Computed values

- ordered Sn<sub>0.25</sub>Ge<sub>0.75</sub>Te (Cm), under biaxial strain of -1% in the (001) plane: PET-OMat-S (machine-learned potential) volume 29.4 Å³ per atom
- copper aluminum oxide (P3m1): PBEsol (remark: doubtful) density of states within about 0.2 eV of the Fermi level 0.295 states/eV per atom
- ZrTi<sub>2</sub>GeO<sub>8</sub> (P2), uniaxial strain ∥ [010]: +1.5%: PBEsol computed smallest direct gap 2.578 eV
- CuFe<sub>4</sub>AlSe<sub>8</sub> (F-43m), in the unit cell of CuCo<sub>4</sub>AlSe<sub>8</sub>: PBE mean distance to the nearest neighbour 2.392 Å, mean distance from the Fe site to its 6 nearest neighbours 2.421 Å
- Sr<sub>2</sub>ZrFeO<sub>6</sub> (Fm-3m): MACE-MPA-0 (machine-learned potential) volume 13.2 Å³ per atom
- TaVO<sub>5</sub> (I4mm): PBE computed band gap 0.17 eV
- Sn (Pm-3m): PBE volume 29.4 Å³ per atom [experiment: Sn (I41/amd): volume 27.05 Å³/atom (diffraction)]
- MgAgAs-type TiPtGe, uniaxial strain ∥ [001]: +0.8%: PBEsol lowest optical phonon at the zone centre (negative if imaginary) 197.9 cm⁻¹
- Sc<sub>2</sub>InN<sub>3</sub> (P-3m1), +3.6% shear, axes [0001] and [1-100]: PBE mean electron effective mass 0.36 electron masses
- ordered CdSe<sub>0.25</sub>Te<sub>0.75</sub> (R3m), under 6 GPa pressure: PBE change in volume -11.43 %
- MgZnSc<sub>4</sub>O<sub>8</sub> (F-43m): MACE-MPA-0+D3(BJ) (machine-learned potential) shear modulus (Hill average) 72.20 GPa, Young's modulus (Hill average) 188.2 GPa, elastic constant C11 230.6 GPa, elastic constant C12 123.9 GPa, elastic constant C44 88.45 GPa, Poisson's ratio (Hill average) 0.303
- tetragonal Tl-2201, under biaxial strain of -1.5% in the (100) plane: PBE lattice constant c 23.44 Å, density 7.859 g/cm³, mean distance to the nearest neighbour 2.132 Å, shortest distance from O to its first shell of neighbours 1.923 Å, longest distance from O to its first shell of neighbours 2.070 Å, strain normal to the (100) plane 1.228 % [experiment: unstrained Tl2Ba2CuO6 (I4/mmm): a = 3.87, c = 23.24 Å (single crystal, single-crystal X-ray diffraction), density 8.06 g/cm³]
- HfSnO4 (P-3m1), +2% biaxial strain in the (0001) plane: GW (G0W0@PBE) computed smallest direct gap 3.375 eV
- zinc oxide (F-43m): SevenNet-0+D3(BJ) (machine-learned potential) formation energy -1.47 eV per atom [experiment: ZnO (P63mc): formation enthalpy -348.28 kJ/mol (298.15 K)]
- Nb<sub>3</sub>V<sub>2</sub>N<sub>5</sub> (I4/mmm): PBEsol net magnetic moment 0.15 μB per atom
- Ta<sub>3</sub>SnSe<sub>6</sub> (P6<sub>3</sub>/mcm): MACE-MPA-0 (machine-learned potential) (remark: without LO-TO splitting) highest zone-center phonon frequency 241 cm⁻¹
- cubic strontium fluoride (Fm-3m): PET-OMAD-S (machine-learned potential) volume 15.9 Å³ per atom [experiment: volume 15.54 Å³/atom (diffraction)]
- Fe<sub>13</sub>Mn<sub>3</sub> (P4/mmm), under biaxial strain of +0.75% in the (001) plane: MEAM (force field) volume 11.9 Å³ per atom
- scandium nitride (P6<sub>3</sub>/mmc), +1.12% shear, axes [0001] and [1-100]: vdW-DF-cx computed smallest direct gap 1.101 eV [experiment: unstrained ScN (rock-salt, Fm-3m): smallest direct gap 2.1 eV]
- Ni<sub>3</sub>Cu<sub>3</sub>Si<sub>2</sub> (Pmm2): r2SCAN volume 11.0 Å³ per atom
- ZrHf<sub>2</sub>NbN<sub>4</sub> (Cmmm): LDA density of states within about 0.2 eV of the Fermi level 0.369 states/eV per atom
- HfTiN (Cmmm), +1.5% biaxial strain in the (001) plane: PBEsol longest distance from Hf to its first shell of neighbours 2.221 Å, strain normal to the (001) plane -0.719 %
- NiSi2 (Fm-3m), -2% uniaxial strain along [110]: PBEsol (remark: without LO-TO splitting) highest zone-center phonon frequency 349 cm⁻¹
- ScGaAlN<sub>3</sub> (Imm2): r2SCAN+rVV10 computed band gap 2.12 eV